Computed values

With r²SCAN+D3(BJ)-ATM+SOC, we obtain for hexagonal RbCdCl$_3$ in P6$_3$/mmc, hexagonal a V/N of 28.4 Å^3/atom. In experiments on RbCdCl3 (Pnma), the volume is 26.90 Å³/atom (diffraction).